Simulation summary

Crystal	Space group	Case	Method	Remark	Result	measured
HfWC2	P4/mmm	-	GGA-PBEsol	-	elastic modulus C13 116.2 GPa; elastic modulus C33 754.4 GPa; elastic modulus C44 182.4 GPa; VRH Poisson's ratio 0.229; longitudinal wave speed c_L in a polycrystal 6.460 km/s; aggregate shear-wave velocity V_S 3.831 km/s	-
Zn2GeSiN4	Pc	-	HSE06@PBE	-	calculated energy gap 4.2 eV	-
Hf2GeTiO8	Pm	with the lattice vectors of Hf2ZrTiO8	HSE	-	calculated smallest direct gap 4.733 eV	-
half-Heusler TiNiSi	-	-	PET-MAD-S 1.6 (machine-learned potential)	-	volume per atom 14 Å³ per atom	TiNiSi (Pnma): volume = 13.19 Å³/atom (diffraction)
Hf3Ta5Si8	Pm	-	WC	-	density of electronic states g(E) within roughly 0.4 eV on either side of the Fermi level 0.462 states/eV per atom	-
ordered NbS1.5Se0.5	Pm	-	DFT-LDA	doubtful: it includes the strain energy of another functional's geometry	formation energy -1.1 eV per atom	-
CuCoNbO4	P4122	-	r²SCAN	-	net magnetization 0.2 Bohr magnetons per atom	-
Sr2TiRuO6	P4/mmm	-	DFT-LDA	-	volume per atom 11 Å³ per atom	-
zinc sulfide	P3m1	+2.4% uniaxial deformation along [1-100]	GGA-PBEsol	-	volume per atom 19 Å³ per atom	unstrained ZnS (16-layer polytype, P63mc): volume = 19.78 Å³/atom (diffraction)
Hf2ZrGeO8	P2/m	under biaxial strain of -0.5% in the (001) plane	HSE06@PBE	-	calculated energy gap 4.4 eV	-
ordered W0.5Mo0.5Te2	Cm	-	DFT-LDA	doubtful: it includes the strain energy of another functional's geometry	formation energy -0.2 eV per atom	-
NbZrC	P3m1	-	GGA-PBEsol	-	density of electronic states g(E) within roughly 0.2 eV on either side of the Fermi level 1.009 states/eV per atom; average v_F 2.712 10⁵ m/s	-
Li2TaNbO6	Fm-3m	-	SevenNet-l3i5 (machine-learned potential)	-	formation energy -2.4 eV per atom	-
HgZnSiS4	I-4	with the lattice vectors of HgZnSiSe4	HSE	-	calculated energy gap 2.2 eV	-
Ba2HfZrO6	P4/mmm	uniaxial ε_[100] = +4.5%, ε_⊥ = 0	GGA-PBEsol	-	calculated smallest direct gap 3.003 eV	-
LiAu3	I4/mmm	-	GGA-PBE	-	lattice parameter along the a axis 4.008 Å; c 8.388 Å; mass density 14.74 g/cm3; average nearest-neighbour interatomic distance 2.834 Å; min. Au–1NN distance 2.834 Å; maximum distance from Au to its first-shell neighbors 2.900 Å	-
Ta3CrVC5	R3m	-	r²SCAN	-	density of electronic states g(E) within roughly 0.2 eV on either side of the Fermi level 0.324 states/eV per atom; near-E_F spin polarization 1.47 %; max. atomic spin moment m_s 2.336 μ_B	-
NaSnN	P63mc	-1% uniaxial deformation along [0001]	GGA-PBEsol	-	ε_s 14	-
cubic double perovskite Sr2MnMoO6	-	-	r²SCAN	-	calculated energy gap 0.0 eV	-
Cr5FeSe3Te3	P3m1	under biaxial strain of -1.5% in the (0001) plane, other dimensions fixed	r²SCAN	-	density of electronic states g(E) within roughly 0.4 eV on either side of the Fermi level 0.503 states/eV per atom; near-E_F spin polarization 52.94 %; max. atomic spin moment m_s 3.751 μ_B	-
HfZrTi2O8	P422	-	GGA-PBEsol	-	lattice parameter along the a axis 5.048 Å; c 4.861 Å; mass density 6.615 g/cm3; average nearest-neighbour interatomic distance 1.917 Å	-
Ta2NbN3	P-62m	+3% uniaxial strain along [0001]	r²SCAN	-	density of electronic states g(E) within roughly 0.4 eV on either side of the Fermi level 0.107 states/eV per atom; E_strained − E_unstrained 17.89 meV per atom; uniaxial stress (+ tensile, − compressive) 16.18 GPa	-
CuGeAl2Te5	P3m1	-	rev-vdW-DF2	-	calculated energy gap 0.0 eV	-
CuAu-type copper indium diselenide	-	-	optB88-vdW	without LO-TO splitting	maximum zone-center phonon frequency (no LO-TO splitting) 200 cm⁻¹	CuInSe2 (I-42d): highest zone-centre phonon = 212 cm⁻¹ (unpolarised far-infrared reflectivity)
Pt3VO4F3	R3	-	PBE+U	-	volume per atom 17 Å³ per atom	-
NbMoTe4	-	sheet	r²SCAN	-	density of electronic states g(E) within roughly 0.2 eV on either side of the Fermi level 0.311 states/eV per atom	-
CoCu	R-3m	-	rev-vdW-DF2	-	net magnetization 0.8 Bohr magnetons per atom	-
ScKH2F2	R3m	-	rev-vdW-DF2	-	volume per atom 14 Å³ per atom	-
SnGe3HfSiN8	Pm	-0.75% uniaxial deformation along [100]	GGA-PBE	-	maximum distance from Ge to its first-shell neighbors 1.934 Å; average transverse strain 0.237 %	-
2H-tungsten diselenide	-	under biaxial strain of -1% in the (0001) plane	GFN1-xTB (tight binding)	-	calculated smallest direct gap 2.106 eV	unstrained WSe2 (2H, P63/mmc): smallest direct gap = 1.71 eV (77 K, A exciton transition energy, exciton binding not added)
cobalt phosphorus trisulfide	-	nanosheet	HSEsol	-	calculated energy gap 0.0 eV	-
ordered HfSe1.5S0.5	-	nanosheet, uniaxial strain of +0.8% parallel to the shortest primitive vector	PBE0@PBE	-	calculated smallest direct gap 2.127 eV	-